Simulation summary

PBEsol run on tetragonal YSi2 finished: atomic volume = 19 Å³ per atom [measured: YSi2 (P6/mmm): volume = 17.71 Å³/atom (diffraction)]
LAK run on Cs5AuO2Se (space group P4/mmm) finished: atomic volume = 39 Å³ per atom
MACE-MPA-0 (machine-learned potential) run on La2Ni4AlSi3 (space group #115) finished: atomic volume = 17 Å³ per atom
HSE06 run on K3Ag2AuAs2 (space group #13) finished: atomic volume = 28 Å³ per atom